First-principles data

zinc-blende BeSe (space group F-43m) (+3% shear strain between [001] and [110]) was studied in DFT (PBEsol) (remark: without LO-TO splitting), where its highest phonon wavenumber at q = 0 (without LO–TO splitting) equals 520 1/cm. As measured, BeSe (F-43m) has a highest zone-centre phonon of 501 cm⁻¹ (film, Raman scattering).

LaLuV2O8 (space group I-4m2) (ε_biax = -0.5% in the (001) plane) was studied in DFT (r2SCAN) (remark: without LO-TO splitting), where its highest phonon wavenumber at q = 0 (without LO–TO splitting) equals 922 1/cm.

Within PET-OMat-S (machine-learned potential), Li2MgSnSe4 (space group P2/m) (remark: without LO-TO splitting) is found to have a highest phonon wavenumber at q = 0 (without LO–TO splitting) of 290 1/cm.

InB3P2As2 (space group Amm2) was studied in DFT (PBEsol) (remark: without LO-TO splitting), where its highest phonon wavenumber at q = 0 (without LO–TO splitting) equals 691 1/cm.

Within DFT (r2SCAN), LiTaIrAl (space group F-43m) (+1.5% biaxial strain in the (001) plane) (remark: without LO-TO splitting) is found to have a highest phonon wavenumber at q = 0 (without LO–TO splitting) of 453 1/cm.

SiGe (space group P3m1) was studied in DFT (r2SCAN) (remark: without LO-TO splitting), where its highest phonon wavenumber at q = 0 (without LO–TO splitting) equals 487 1/cm. As measured, Si0.5Ge0.5 (diamond-type random alloy, Fd-3m) has a highest zone-centre phonon of 490 cm⁻¹ (film, 300 K, Raman scattering).

Cs5K3S2Se2 (space group Cm) was studied in DFT (PBEsol) (remark: without LO-TO splitting), where its highest phonon wavenumber at q = 0 (without LO–TO splitting) equals 173 1/cm.

Within hybrid DFT (HSE06), Mo2N (space group P-31m) (at the lattice parameters of Ta2N) (remark: without LO-TO splitting) is found to have a highest phonon wavenumber at q = 0 (without LO–TO splitting) of 520 1/cm.

Within MACE-MPA-0 (machine-learned potential), Ag2TeI4 (space group I4/m) (-0.8% biaxial strain in the (100) plane) (remark: without LO-TO splitting) is found to have a highest phonon wavenumber at q = 0 (without LO–TO splitting) of 131 1/cm.

Y3PtZn2 (space group P-3m1) was studied in DFT (PBEsol) (remark: without LO-TO splitting), where its highest phonon wavenumber at q = 0 (without LO–TO splitting) equals 180 1/cm.

Within hybrid DFT (HSE06), HfAg2 (space group P4/nmm) (at 7.5 GPa) (remark: without LO-TO splitting) is found to have a highest phonon wavenumber at q = 0 (without LO–TO splitting) of 182 1/cm.

FePdP (space group P4/nmm) was studied in SevenNet-l3i5 (machine-learned potential) (remark: without LO-TO splitting), where its highest phonon wavenumber at q = 0 (without LO–TO splitting) equals 412 1/cm.

SbSO (space group I4/mmm) was studied in hybrid DFT (HSE06) (remark: without LO-TO splitting), where its highest phonon wavenumber at q = 0 (without LO–TO splitting) equals 540 1/cm.

MgHgZn2Se4 (space group P-4m2) was studied in WC (remark: without LO-TO splitting), where its highest phonon wavenumber at q = 0 (without LO–TO splitting) equals 324 1/cm.

Within EAM (force field), Ta2W (space group I4/mmm) (remark: without LO-TO splitting) is found to have a highest phonon wavenumber at q = 0 (without LO–TO splitting) of 161 1/cm.

BeHgZn3S5 (space group R3m) was studied in DFT (PBEsol) (remark: without LO-TO splitting), where its highest phonon wavenumber at q = 0 (without LO–TO splitting) equals 590 1/cm.

Within vdW-DF3-opt2, Cs2MgGeCl6 (space group Fm-3m) (on the lattice of Cs2CdGeCl6) (remark: without LO-TO splitting) is found to have a highest phonon wavenumber at q = 0 (without LO–TO splitting) of 251 1/cm.

Within MACE-MPA-0+D3(BJ) (machine-learned potential), ilmenite-type MgGeO3 (ε_biax = +3% in the (10-10) plane) (remark: without LO-TO splitting) is found to have a highest phonon wavenumber at q = 0 (without LO–TO splitting) of 653 1/cm. As measured, unstrained MgGeO3 (R-3) has a highest zone-centre phonon of 722 cm⁻¹ (powder, Raman and infrared spectroscopy).

MgHg2Te3 (space group Imm2) (external pressure of 2 GPa) was studied in DFT (r2SCAN) (remark: without LO-TO splitting), where its highest phonon wavenumber at q = 0 (without LO–TO splitting) equals 267 1/cm.

Within DFT (r2SCAN), PdAu2Zn2 (space group R-3m) (ε_biax = -0.5% in the (0001) plane) (remark: without LO-TO splitting) is found to have a highest phonon wavenumber at q = 0 (without LO–TO splitting) of 184 1/cm.

LuSbSe (space group I4/mmm) (at the lattice parameters of ScSbSe) was studied in DFT (PBEsol) (remark: without LO-TO splitting), where its highest phonon wavenumber at q = 0 (without LO–TO splitting) equals 186 1/cm.

ZrCoNiSi2 (space group I-4m2) (+2% uniaxial deformation along [001], cell otherwise fixed) was studied in PET-OMat-S (machine-learned potential) (remark: without LO-TO splitting), where its highest phonon wavenumber at q = 0 (without LO–TO splitting) equals 458 1/cm.

Cd2Zn2Se3Te (space group Pm) was studied in Stillinger-Weber (force field) (remark: without LO-TO splitting), where its highest phonon wavenumber at q = 0 (without LO–TO splitting) equals 307 1/cm.

Sr3PbSe4 (space group Pmmm) was studied in hybrid DFT (HSE06) (remark: without LO-TO splitting), where its highest phonon wavenumber at q = 0 (without LO–TO splitting) equals 157 1/cm.

MgPbSe2 (space group P-3m1) was studied in vdW-DF-cx (remark: without LO-TO splitting), where its highest phonon wavenumber at q = 0 (without LO–TO splitting) equals 259 1/cm.

MgZr3N (space group Pmmm) (external pressure of 12 GPa) was studied in DFT (r2SCAN) (remark: without LO-TO splitting), where its highest phonon wavenumber at q = 0 (without LO–TO splitting) equals 617 1/cm.

Within PET-OMat-S (machine-learned potential), Mg3AgCu2 (space group P-3m1) (remark: without LO-TO splitting) is found to have a highest phonon wavenumber at q = 0 (without LO–TO splitting) of 266 1/cm.

In2Ga2P3Sb (space group Cmm2) was studied in DFT (LDA) (remark: without LO-TO splitting), where its highest phonon wavenumber at q = 0 (without LO–TO splitting) equals 332 1/cm.

Within DFT (LDA), TiNi2In (space group Fm-3m) (remark: without LO-TO splitting) is found to have a highest phonon wavenumber at q = 0 (without LO–TO splitting) of 228 1/cm.

α-cristobalite GeO2 (uniaxial strain ε = +2.25% along [100]) was studied in DFT (PBEsol) (remark: without LO-TO splitting), where its highest phonon wavenumber at q = 0 (without LO–TO splitting) equals 915 1/cm. When unstrained GeO2 (rutile-type, P42/mnm) is measured, the highest zone-centre phonon is 873 cm⁻¹ (300 K, micro-Raman spectroscopy).

Within PET-OMat-S+D3(BJ) (machine-learned potential), HfSSe (space group P3m1) (external pressure of 6 GPa) (remark: without LO-TO splitting) is found to have a highest phonon wavenumber at q = 0 (without LO–TO splitting) of 353 1/cm.

In2Al3As3P2 (space group Imm2) (external pressure of 2 GPa) was studied in DFT (PBEsol) (remark: without LO-TO splitting), where its highest phonon wavenumber at q = 0 (without LO–TO splitting) equals 420 1/cm.